Ti4V3MoN4 in Pmm2, +1.5% biaxial strain in the (010) plane by LDA => density of states within about 0.4 eV of the Fermi level 0.727 states/eV per atom
Na5LiSe6 in P-62m, No. 189, at p = 4.5 GPa by LDA => density of states within about 0.4 eV of the Fermi level 0.355 states/eV per atom
Ti2Ru2AsP in P-6 by LDA => density of states within about 0.4 eV of the Fermi level 0.675 states/eV per atom
Mo3ReS8 in P-6m2, No. 187, ε_biax = +3% in the (0001) plane by PBE (remark: doubtful) => density of states within about 0.4 eV of the Fermi level 0.258 states/eV per atom, spin polarisation near the Fermi level 11.99 %
TaSiC2 in Pm, No. 6 by SCAN => density of states within about 0.4 eV of the Fermi level 0.321 states/eV per atom
TaTiS2Se2 in P3m1 by PBE+D3(BJ) => density of states within about 0.4 eV of the Fermi level 0.533 states/eV per atom
WMo2N3 in C2/m, No. 12 by rev-vdW-DF2 => density of states within about 0.4 eV of the Fermi level 0.448 states/eV per atom
HfTi2WO8 in Imm2, No. 44 by r2SCAN+rVV10 => density of states within about 0.4 eV of the Fermi level 0.281 states/eV per atom, spin polarisation near the Fermi level 73.66 %, largest spin moment on one atom 1.110 μB
NbFe6Ge6 in P6/mmm, No. 191, FM by r2SCAN+rVV10 => density of states within about 0.4 eV of the Fermi level 0.451 states/eV per atom, spin polarisation near the Fermi level -38.04 %, largest spin moment on one atom 2.496 μB; vs expt.: NbFe6Ge6 (P6/mmm): ordered moment 2.05 μB (for Fe, 2 K, powder neutron diffraction)
Mn3Fe8Co in R32, No. 155 by PBEsol => density of states within about 0.4 eV of the Fermi level 1.274 states/eV per atom
CaHfPt10 in P6/mmm, No. 191 by PBEsol => density of states within about 0.4 eV of the Fermi level 0.750 states/eV per atom
Cr3PtN in Pm-3m, spins ferromagnetic by PBE => density of states within about 0.4 eV of the Fermi level 1.272 states/eV per atom, spin polarisation near the Fermi level 3.27 %, largest spin moment on one atom 0.430 μB
WMoS2Te2 in Pm, No. 6 by PBE+D3(BJ) => density of states within about 0.4 eV of the Fermi level 0.313 states/eV per atom
Sr4Fe4O11 in Cmmm by r²SCAN => density of states within about 0.4 eV of the Fermi level 0.193 states/eV per atom, spin polarisation near the Fermi level -36.70 %, largest spin moment on one atom 3.828 μB; vs expt.: ordered moment 3.55 μB (for Fe, the largest, as the other Fe site stays paramagnetic)
In3Al3N4P2 in P3m1, No. 156 by PBE => density of states within about 0.4 eV of the Fermi level 0.088 states/eV per atom
VIr2NbO8 in Pm, No. 6 by PBE+U (remark: doubtful: the average over energy may be far from the value at the Fermi level itself, and can even change the other way) => density of states within about 0.4 eV of the Fermi level 0.329 states/eV per atom
Cu2NiO4 in Imma, No. 74, (001) biaxial strain, ε∥ = -1.5%, ε⊥ = 0 by PW91 => density of states within about 0.4 eV of the Fermi level 0.683 states/eV per atom, energy relative to the unstrained cell 4.651 meV/atom, mean in-plane stress, positive in tension -5.300 GPa
LaBi2 in Cmce, No. 64, constrained to the YBi2 lattice by LAK => density of states within about 0.4 eV of the Fermi level 0.372 states/eV per atom
HfNi12Ga3 in P4/mmm, No. 123 by PBE (remark: doubtful) => density of states within about 0.4 eV of the Fermi level 0.770 states/eV per atom
copper iron selenide (CuFeSe2) in P-42m, No. 111, ε_biax = +3% in the (001) plane by PBEsol => density of states within about 0.4 eV of the Fermi level 0.411 states/eV per atom, largest spin moment on one atom 2.887 μB, energy relative to the unstrained cell 7.750 meV/atom, mean in-plane stress, positive in tension 2.135 GPa
HfZr7N8 in C2/m, No. 12, ε_biax = -2.25% in the (001) plane by PBEsol => density of states within about 0.4 eV of the Fermi level 0.303 states/eV per atom, energy relative to the unstrained cell 18.27 meV/atom, mean in-plane stress, positive in tension -11.44 GPa
CPb3 in Pm, No. 6 by PBEsol => density of states within about 0.4 eV of the Fermi level 0.396 states/eV per atom
SnSi5C4Ge2 in P3m1, -1.2% uniaxial strain along [1-100] by PBE => density of states within about 0.4 eV of the Fermi level 0.174 states/eV per atom, uniaxial stress, positive in tension -1.637 GPa
BiPd in Cmc21, No. 36 by WC => density of states within about 0.4 eV of the Fermi level 0.473 states/eV per atom
Au4Al5In3 in P-42m, No. 111 by PBE => density of states within about 0.4 eV of the Fermi level 0.321 states/eV per atom
β-CuPd by WC (remark: doubtful) => density of states within about 0.4 eV of the Fermi level 0.676 states/eV per atom
Ta2W2GeSi7 in Imm2, No. 44 by PBEsol => density of states within about 0.4 eV of the Fermi level 0.258 states/eV per atom
WMo2VS8 in Imm2, No. 44 by PBE+D3(BJ) => density of states within about 0.4 eV of the Fermi level 0.236 states/eV per atom
NiO in Pmn21, on the lattice of SnO by LDA => density of states within about 0.4 eV of the Fermi level 1.261 states/eV per atom, largest spin moment on one atom 0.000 μB; vs expt.: unstrained NiO (Fm-3m): ordered moment 1.9 μB (for Ni)
Ti3ReS8 in P-6m2, No. 187, constrained to the Mo3ReS8 lattice by PBE (remark: doubtful) => density of states within about 0.4 eV of the Fermi level 0.425 states/eV per atom
AlB2Sb3 in P-3m1, No. 164 by PBE+D3 => density of states within about 0.4 eV of the Fermi level 0.357 states/eV per atom
VW2TaO8 in Cmm2, No. 35 by r²SCAN => density of states within about 0.4 eV of the Fermi level 0.363 states/eV per atom